compound; symmetry; system; measured; functional; volume [Å3/atom]
HfGa₈; I4/mmm; -; -; PET-OMAD-S (machine-learned potential); 17.1
NaGaTe₂; I4/mcm; at 1 GPa; -; DFT (r2SCAN); 28.0
TaVS₅; I4mm; -; -; PET-OMAD-S (machine-learned potential); 30.8
YRu₃SnSi; P-6m2; +2.4% biaxial strain in the (0001) plane; -; PET-OMat-S (machine-learned potential); 18.6
WMoS₄; P-6m2; -1.5% biaxial strain in the (0001) plane; -; PBE+D3(BJ); 16.9
α-iron; -; -; volume 11.70 Å³/atom (8 K, diffraction); EAM (force field); 11.6
Te; Pm-3m; +1.5% biaxial strain in the (110) plane; unstrained Te (P3121): volume 33.99 Å³/atom (diffraction); MS2; 30.9
1H-CaAlSi; P-6m2; +1.5% biaxial strain in the (0001) plane; -; DFT (r2SCAN); 22.9
LuPtCu4; F-43m; -; -; DFT (PBEsol); 13.7
HfZr2Se6; Immm; -; -; DFT (PBEsol); 22.5
Ga₂PSb; P-4m2; -2.4% biaxial strain in the (001) plane; -; DFT (PBE); 24.4
BaPCl; Cc; -3% biaxial strain in the (001) plane; -; DFT (PBEsol); 28.5
AsInS₂Te; Imm2; -; -; DFT (PBE); 31.5
BaLaCo2O6; P4/mmm; -2% biaxial strain in the (001) plane; -; DFT (PBEsol); 11.1
GaFeO₃; Pm-3m; -; -; PET-OMat-S (machine-learned potential); 11.1
hexagonal boron nitride; -; at 2 GPa; BN (P63/mmc) at ambient pressure: volume 9.04 Å³/atom (diffraction); rev-vdW-DF2; 8.5